{"compound": "Ta3SiC4", "space_group": "P-43m, cubic", "system": "+3% strain applied along the [001] axis", "method": "rev-vdW-DF2", "density of states within about 0.2 eV of the Fermi energy [states/eV per atom]": 0.560}
{"compound": "zinc-blende InP", "space_group": "F-43m", "system": "+1.2% biaxial strain in the (110) plane", "experiment": "unstrained InP (F-43m): volume = 25.41 Å³/atom (diffraction)", "method": "GFN1-xTB (tight binding)", "volume [Å³/atom]": 27.0}
{"compound": "ordered Sn0.5Ge0.5", "space_group": "P6_3mc, hexagonal", "system": "-2.4% strain applied along the [0001] axis", "method": "GFN1-xTB (tight binding)", "volume [Å³/atom]": 28.0}
{"compound": "Ru4Mn", "space_group": "R-3m, rhombohedral", "method": "MACE-MPA-0 (machine-learned potential)", "ΔEf [eV per atom]": 0.12}